Simulation summary

Mg2Si5N8 (Cc) was studied in HSE06, where its net magnetic moment equals 0.0 μB per atom.
V2Ru(102) surface (I4/mmm) was studied in r2SCAN, where its surface energy equals 3.1 J/m².
The (100) surface of HfOs (Pm-3m) was studied in r2SCAN, where its work function equals 3.3 eV.
Sr2RhZn (R3m) was studied in r2SCAN, where its volume equals 33 Å³ per atom.
Within r2SCAN, CaTiPd6 (P4/mmm) is found to have a shear modulus of 51 GPa and a Young's modulus of 135 GPa.
LaNiGe2 (Cmcm) was studied in r2SCAN, where its density equals 7.36 g/cm³, its energy above competing phases equals -47 meV/atom, its cohesive energy equals 4.90 eV/atom and its states at Fermi level equals 0.45 per eV per atom.
Within HSE06, NiIn8As7S32 (C2) is found to have a calculated band gap of 1.0 eV.
Within r²SCANh, Cu24AsP7Se16S16 (Cm) is found to have a formation energy of -0.3 eV per atom.
CdSiN2(010) surface (Pmc21) was studied in r2SCAN, where its surface energy equals 1.2 J/m².
Within r2SCAN, ZnTiNb2O8(10-1) surface (P2) is found to have a surface energy of 1.1 J/m².
Within the study of adsorption in HSE06 (starting from r²SCAN's structures), TiV3(001) surface (P4/nmm) is found to have an adsorption energy of H by HSE06 of -0.91 eV.
The (10-2) surface of BaTeO4 (P21/c) was studied in r2SCAN, where its surface energy equals 0.6 J/m².
Within r2SCAN, ScRh16Pt7 (Cm) is found to have a volume of 14 Å³ per atom.
Y4ZnI5 (C2/m) was studied in r²SCAN+rVV10, where its shear modulus equals 19 GPa and its Young's modulus equals 47 GPa.
TeSeO4 (Ima2) was studied in r²SCAN with spin-orbit coupling, where its spin splitting at the valence edge in r2SCAN equals 37 meV, its spin splitting at the conduction edge in r2SCAN equals 88 meV and its valley splitting of the valence edge in r2SCAN equals 37 meV.
Sc4BiS2 (Cmcm) was studied in r²SCAN+rVV10, where its elongation of the equilibrium shape equals 1.23, its flatness of the equilibrium shape equals 1.012, its share of the equilibrium shape on its main form of face equals 52 %, its mean surface energy of the equilibrium shape equals 1.05 J/m², its formation energy of a 5 nm particle equals -1.338 eV per atom and its sphericity of the equilibrium shape equals 0.90.
Ho2NiMnO6 double perovskite was studied in r²SCAN+U, where its density equals 8.37 g/cm³ and its energy above competing phases equals -35 meV/atom.
Within r²SCAN+rVV10, Ca3(BO3)As(10-12) surface (P63/mmc) is found to have a semilocal electron affinity of 0.32 eV and a semilocal ionisation energy of 3.17 eV.
Experiment gives CuAlO2 (R-3m) a hole mass of 0.9 m_e (delafossite 3R, single crystal, in the basal plane, 300 K, ARPES). delafossite copper aluminum dioxide (R-3m) was studied in r²SCAN+rVV10, where its electrons' distance to the next band at their edge equals 4.59 eV, its holes' least distance to the next band, among the states near their edge equals 0.98 eV, its hole mass in the lightest direction equals 1.82 mₑ, its hole mass in the heaviest direction equals 5.47 mₑ, its distance from the holes' edge to the other spin's equals 0.00 eV and its holes' distance to the next band at their edge equals 1.23 eV.
Mg2Co3Si(21-31) surface (R-3m) was studied in r2SCAN, where its work function equals 3.8 eV.
Within band alignment in G0W0 (on r²SCAN's bands), ordered Mg0.5Hg0.25Cd0.25Se(001) surface (I-42m) is found to have an ionisation energy by G0W0 of 6.97 eV and an electron affinity by G0W0 at the most stable face of 4.59 eV.
L12 Fe3Ga was studied in r2SCAN, where its density equals 8.17 g/cm³, its energy above competing phases equals -27 meV/atom, its cohesive energy equals 4.33 eV/atom and its states at Fermi level equals 0.38 per eV per atom.
In experiments on BiPO4 (P3121), the volume is 15.08 Å³/atom (diffraction). hexagonal bismuth orthophosphate (P3121) was studied in r²SCAN+rVV10, where its volume equals 15 Å³ per atom.
The H interstitial in o-trizirconium tetranitride was studied in r2SCAN, where its volume that one added H atom takes up equals 3.4 Å³ and its change of the cell's net moment with one H atom added equals 0.00 μB.
Be8Cd8Ge16BiP31(01-1) surface (P1) was studied in r2SCAN, where its surface energy equals 0.9 J/m².
Experiment gives Ag2CdGeS4 (Pmn21) a density of 4.8334 g/cm³ (orthorhombic, Pmn2_1, X-ray density). Experiment gives Ag2CdGeS4 (Pna21) an optical gap of 2.32 eV (at an unstated temperature, by diffuse reflectance spectroscopy). wurtz-stannite Ag2CdGeS4 was studied in r²SCANh, where its calculated least direct gap equals 1.74 eV, its density equals 4.78 g/cm³ and its energy above competing phases equals -11 meV/atom.
LiHf7N8 (Fm-3m) was studied in r2SCAN, where its shear modulus equals 185 GPa and its Young's modulus equals 447 GPa.
The (110) surface of Ta5W3 (P4/mmm) was studied in r2SCAN, where its work function equals 4.8 eV.
Within GW (G0W0 from r²SCAN), LaPS (Pnma) (start: r²SCAN) is found to have a calculated band gap of 0.9 eV.
Within r2SCAN, SbAs2Se6 (C2/c) is found to have a formation energy of 0.0 eV per atom.
Within r2SCAN, the (100) surface of V5GeSi2 (Fmmm) is found to have an adsorption energy of whole H2 in r2SCAN of -0.33 eV.
Within r2SCAN, the (0001) surface of Li3GdP2 (P-3m1) is found to have an ionization potential of 3.0 eV.